We ran PBEsol on ordered Mg₂.₅Cd₂.₅Y (space group Pmma) (2:2 superlattice) and found that its cell volume per atom is 22.7 Å^3/atom.

We ran r2SCAN on MoCr₅Al₂ (space group P-4m2) and found that its cell volume per atom is 12.4 Å^3/atom.

When AgGaSeS (space group Pmm2) (1:1 superlattice) is calculated with PBEsol, the cell volume per atom is 22.5 Å^3/atom.

We ran SevenNet-l3i5 (machine-learned potential) on CaCu2O3 (space group Pmmn) and found that its cell volume per atom is 12.7 Å^3/atom.

When CrCo₂Ru (space group I-4m2) is calculated with r2SCAN, the cell volume per atom is 11.2 Å^3/atom.

We ran r2SCAN+SOC on Zr₂Ti₂IrCu (space group Pmm2) (2:2 superlattice) and found that its cell volume per atom is 17.4 Å^3/atom.

We ran PET-OMat-S (machine-learned potential) on HfCrCu₆ (space group P4/mmm) (1:1 superlattice) and found that its cell volume per atom is 13.7 Å^3/atom.

We ran PET-OMat-S (machine-learned potential) on TiFe₂Al (space group P4/mmm) and found that its cell volume per atom is 12.4 Å^3/atom.

We ran PET-OMat-S (machine-learned potential) on CsTbS₂ (space group R-3m) and found that its cell volume per atom is 29.7 Å^3/atom.

When ordered ZnSe₀.₅S₀.₅ (space group P-4m2) (4:4 superlattice) is calculated with r2SCAN, the cell volume per atom is 21.1 Å^3/atom.

When HfScGa₄ (space group Pmma) (2:2 superlattice) is calculated with PBEsol, the cell volume per atom is 16.8 Å^3/atom.

When Ga₄TeSeS₂ (space group P3m1) (3:3 superlattice) is calculated with PET-OMat-S+D3(BJ) (machine-learned potential), the cell volume per atom is 24.3 Å^3/atom.

When CdHgZn4Se2Te4 (space group C222) (1 + 1 superlattice) is calculated with PBEsol, the cell volume per atom is 25.1 Å^3/atom.

We ran MACE-MPA-0 (machine-learned potential) on SrCaAg (space group Cmcm) and found that its cell volume per atom is 35.1 Å^3/atom.

In experiments on MnNi3 (Pm-3m), the volume is 11.60 Å³/atom (diffraction). When L12 MnNi₃ (space group Pm-3m) is calculated with MACE-MPA-0 (machine-learned potential), the cell volume per atom is 11.4 Å^3/atom.

We ran PBEsol on Zr₂Ti₂Ag (space group Cmmm) (1:1 superlattice) and found that its cell volume per atom is 18.8 Å^3/atom.

When WIrCo₂ (space group Amm2) is calculated with r2SCAN, the cell volume per atom is 12.7 Å^3/atom.

We ran r2SCAN+rVV10 on AlGaB₂N₃Sb (space group R3m) (1:1 superlattice) and found that its cell volume per atom is 11.5 Å^3/atom.

When PdAgAuSe (space group C2/m) (2:2 superlattice) is calculated with r2SCAN, the cell volume per atom is 18.8 Å^3/atom.

We ran SevenNet-0 (machine-learned potential) on Cr₃Cu (space group Pm-3n) and found that its cell volume per atom is 11.5 Å^3/atom.

We ran r2SCAN+rVV10 on In₂As₂TeSSe₄ (space group P3m1) (1:1 superlattice) and found that its cell volume per atom is 24.9 Å^3/atom.

In experiments on SrF2 (Fm-3m), the volume is 16.26 Å³/atom (diffraction). We ran AFQMC on cubic SrF2 (space group Fm-3m) and found that its cell volume per atom is 16.2 Å^3/atom.

When InGaSe₃ (space group R3m) is calculated with r2SCAN+D3(BJ), the cell volume per atom is 25.5 Å^3/atom.

In experiments on CrP (Pnma), the volume is 12.47 Å³/atom (diffraction). We ran PBEsol on chromium monophosphide (space group P6₃/mmc) and found that its cell volume per atom is 11.9 Å^3/atom.